When a slab cut parallel to the (100) plane of indium metal (about 8 Å thick, with Al for the outermost In) is calculated with PBE, the calculated Eg is 0.0 eV. Experiment gives bulk GeO2 (rutile, P42/mnm) a band gap of 4.68 eV. We ran HSE06@PBE on the (100) facet of argutite (germanium(IV) oxide) (8.9 Å film) and found that its calculated Eg is 4.0 eV. We ran HSE06 on GaAl2InO6 (No. 146) and found that its calculated Eg is 5.0 eV. In experiments on ZnGeP2 (I-42d), the band gap is 2.0 eV (single crystal, absorption edge and electroreflectance). When chalcopyrite-type zinc germanium diphosphide is calculated with revPBE, the calculated Eg is 1.1 eV. When a sheet of HfSSe (P3m1) (1 layer) is calculated with HSE06, the calculated Eg is 1.5 eV. As measured, bulk PbBr2 (Pnma) has a band gap of 4.1 eV (8 K, two-photon excitation spectroscopy). We ran HSE06@PBE on a sheet of PbBr2 (P63mc) (3 layers) and found that its calculated Eg is 3.5 eV. When a two-dimensional structure of BiSbSeTe2 (No. 12) (3 layers) is calculated with LDA, the calculated Eg is 0.3 eV. We ran HSE06@PBE on a two-dimensional structure of PtSnS2Se2 (No. 6) (2 layers) and found that its calculated Eg is 1.5 eV. When a slab cut parallel to the (11-20) plane of lithium indium disulfide (about 8 Å thick (on the ordered crystal's own axes)) is calculated with HSE06@PBE, the calculated Eg is 3.5 eV. We ran HSE06@PBE on W2S3Te (No. 31) and found that its calculated Eg is 1.1 eV. We ran GLLB-SC on a sheet of InGaSe2 (Cm) (2 layers) and found that its calculated Eg is 2.1 eV. When AlGa3P2As2 (No. 160) is calculated with HSE06+D3(BJ), the calculated Eg is 2.0 eV. When the NiRuGeSi(001) surface (No. 4) (4.7 Å film) is calculated with PBEsol, the calculated Eg is 0.0 eV. Experimentally, GeI2 (P-3m1) has a band gap of 2.59 eV (optical measurement). When germanium(II) iodide (No. 166) is calculated with PBE0@PBE, the calculated Eg is 3.3 eV. We ran LAK on Sr2ZrRuO6 (I4/m) and found that its calculated Eg is 0.0 eV. When TiHf2SiO8 (No. 119) is calculated with HSE03, the calculated Eg is 5.1 eV. As measured, WTe2 (Pmn21) has a band gap of 0.07 eV (nanostructure, 1 layer, micro-focus laser ARPES at 30-40 K). We ran rev-vdW-DF2 on a two-dimensional structure of 2H-tungsten(IV) telluride (No. 194) (1 layer) and found that its calculated Eg is 1.1 eV. When bulk Sc2O3 (Ia-3) is measured, the band gap is 6.0 eV (approximate). We ran HSE06 on the scandium sesquioxide(0001) surface (No. 167) (4.8 Å film) and found that its calculated Eg is 3.5 eV. Measurements on bulk AlP (zincblende, F-43m) find a band gap of 2.41 eV (300 K, indirect). We ran r2SCAN0 on the zinc-blende aluminum monophosphide(110) surface (No. 216) (7.7 Å film) and found that its calculated Eg is 3.0 eV. We ran vdW-DF-cx on vulcanite (cupric telluride) and found that its calculated Eg is 0.0 eV. In the lab, InTe (P63/mmc) shows a band gap of 1.8 eV (film, 2 layers, scanning tunnelling spectroscopy). We ran HSE06@PBE on a sheet of InTe (R3m) (3 layers) and found that its calculated Eg is 1.1 eV. When the (11-20) surface of Al4P2AsSb (R3m) (8.0 Å film) is calculated with PBE+D3(BJ), the calculated Eg is 0.9 eV. When the In2TeSe(110) surface (No. 123) (9.2 Å film) is calculated with PBE, the calculated Eg is 0.0 eV. We ran HSE06@PBE on the LiRbS(100) surface (No. 129) (6.5 Å film) and found that its calculated Eg is 2.9 eV.